MVS run on intermetallic Ta4Nb2Mo3W3 (R-3m, rhombohedral), 1 + 1 superlattice finished: N(E) within ~0.4 eV of EF = 0.571 states/eV per atom
GGA-PBEsol run on intermetallic ZnRuPt3 (P2/c, monoclinic), 2 + 2 superlattice finished: theoretical bandgap = 0.00 eV
LDA run on Ti2PSe2, two-dimensional crystal, two layers, parallel, Se over Se finished: N(E) within ~0.2 eV of EF = 0.408 states/eV per atom
HSE06 run on CaLaTeSe (P4/mmm), 1 + 1 superlattice finished: volume per atom = 30.5 Å^3/atom
PET-OMat-S (machine-learned potential) run on intermetallic FeNiPd3Au (Pmma, orthorhombic), 2 + 2 superlattice finished: formation energy from the elements = -0.05 eV per atom
PBEsol+SOC run on GdZr2Pd2 (I4/mmm) finished: net spin moment = 1.45 μ_B/atom
r²SCAN run on intermetallic HfCo4Zn (F-43m, cubic) (remark: doubtful) finished: formation energy from the elements = -0.20 eV per atom
AM05 run on Au2MnRhS4 (P2/c), 2 + 2 superlattice finished: net spin moment = 0.26 μ_B/atom
r²SCAN run on vanadium cobalt silicide VCoSi2 (P4/nmm, tetragonal) finished: N(E) within ~0.4 eV of EF = 0.628 states/eV per atom
r²SCAN run on CsAg2I2Br (Cmcm) finished: volume per atom = 39.8 Å^3/atom
r²SCAN run on RhGe (rhodium monogermanide) (Pnma, orthorhombic) finished: volume per atom = 15.1 Å^3/atom; vs lab value: volume 15.01 Å³/atom (diffraction)
PBEsol+DMFT run on intermetallic AgNiIn2 (P-6m2, hexagonal) finished: highest long-lived on-site d-electron moment in the paramagnetic (PM) phase = 0.089 μ_B, maximum instantaneous local moment of a d shell = 0.947 μ_B, mass enhancement factor = 1.240
PET-OMat-S+D3(BJ) (machine-learned potential) run on TiBrClI2 (Cmmm), 1 + 1 superlattice finished: formation energy from the elements = -1.30 eV per atom
HSE06 run on Ta2Mo2CoIrRh2 (Pmmm, orthorhombic), 1 + 1 superlattice finished: formation energy from the elements = -0.27 eV per atom
GGA-PBEsol run on Co2CuSn (Amm2) finished: N(E) within ~0.4 eV of EF = 1.171 states/eV per atom, degree of spin polarisation around EF = -38.60 %, highest spin moment of any atom = 1.050 μ_B
r²SCAN run on erbium vanadium sulfide ErVS4 (I4_1/amd, tetragonal) finished: volume per atom = 23.8 Å^3/atom
GGA-PBEsol run on LaPdGe2Si (I4mm) finished: formation energy from the elements = -0.77 eV per atom
PET-MAD-S 1.6 (machine-learned potential) run on C15 TaV2 (Fd-3m) finished: bulk modulus B0 = 171 GPa; vs lab value: bulk modulus 194 GPa (resonant ultrasound spectroscopy)
MS2 run on Ca2MoSeO8 (I-4, tetragonal), 1 + 1 superlattice (remark: doubtful: it includes the strain energy of another functional's geometry) finished: formation energy from the elements = -2.13 eV per atom
r2SCAN+rVV10 run on CsCl-type RhIn (Pm-3m, cubic) finished: N(E) within ~0.4 eV of EF = 0.486 states/eV per atom
PET-OMat-S (machine-learned potential) run on manganese iron germanide Mn3Fe3Ge2 (Pmmm, orthorhombic), 1 + 1 superlattice finished: volume per atom = 11.6 Å^3/atom
r2SCAN+rVV10 run on VTe2 (P-3m1) finished: formation energy from the elements = -0.44 eV per atom
PET-MAD-S 1.6+D3(BJ) (machine-learned potential) run on potassium copper carbide KCuC2 (P4/mmm, tetragonal) finished: volume per atom = 21.8 Å^3/atom; vs lab value: KCuC2 (P42/mmc): volume 22.92 Å³/atom (diffraction)
GGA-PBEsol run on intermetallic Ir3Co (I4/mmm, tetragonal) finished: formation energy from the elements = 0.01 eV per atom
r2SCAN+rVV10 run on galena (PbS) (Fm-3m) finished: volume per atom = 26.2 Å^3/atom; vs lab value: volume 26.15 Å³/atom (diffraction)
MACE-MPA-0 (machine-learned potential) run on K6OSeS (P-3m1), 2 + 2 superlattice finished: GH = 12.44 GPa, isotropic Young's modulus in the Voigt–Reuss–Hill (VRH) scheme = 31.08 GPa, c11 = 36.21 GPa, c12 = 9.67 GPa, c13 = 14.78 GPa, c33 = 34.81 GPa
HSE06 run on barium lead phosphide Ba4PbP (P4/mmm, tetragonal) finished: volume per atom = 43.7 Å^3/atom
WC run on TiRhNi4 (F-43m) finished: N(E) within ~0.4 eV of EF = 1.440 states/eV per atom
MACE-MPA-0 (machine-learned potential) run on gold rhodium sulfide AuRhS2 (P2/c, monoclinic) finished: formation energy from the elements = -0.30 eV per atom
GGA-PBEsol run on Ni2TeS6 (P-31m, trigonal) finished: N(E) within ~0.4 eV of EF = 0.541 states/eV per atom, GH = 28.17 GPa, isotropic Young's modulus in the Voigt–Reuss–Hill (VRH) scheme = 73.49 GPa, c11 = 158.5 GPa, c12 = 53.88 GPa, c13 = 52.39 GPa
EAM (force field) run on intermetallic TiTaCu (P4/nmm, tetragonal) finished: bulk modulus B0 = 107 GPa
RPA@r2SCAN run on intermetallic WMoRuRh (P4mm, tetragonal), 1 + 1 superlattice finished: formation energy from the elements = -0.04 eV per atom